Calculated properties

Er3InN in Pm-3m by GGA-PBEsol → atomic volume 21.5 Å^3/atom; vs experimental value: volume 21.25 Å³/atom (diffraction)
I2OTa in C2/m, #12 by rVV10 → ΔHf -1.63 eV per atom